DFT results

zinc-blende ZnS (F-43m) / PET-MAD-S 1.6 (machine-learned potential) / average volume per atom 19.6 Å3/atom [experiment: volume = 19.84 Å³/atom (diffraction)]